DFT results

- Ba2Mn2Sb2O (space group P63/mmc, #194), -1% biaxial strain in the (0001) plane: PBEsol net magnetic moment 1.36 μB per atom
- Fe2Co3Ni3 (space group P4mm, #99), -0.75% uniaxial strain along [110]: PBEsol net magnetic moment 1.46 μB per atom
- cesium manganese iodide (space group P63/mmc, #194), +3.6% shear strain between [1-100] and [0001]: PBE net magnetic moment 0.00 μB per atom
- CoFe (space group Cmmm, #65), +2.25% uniaxial strain along [001]: PBEsol net magnetic moment 2.17 μB per atom [experiment: unstrained Fe0.5Co0.5 (Pm-3m): saturation moment per atom = 2.42 μB (magnetization)]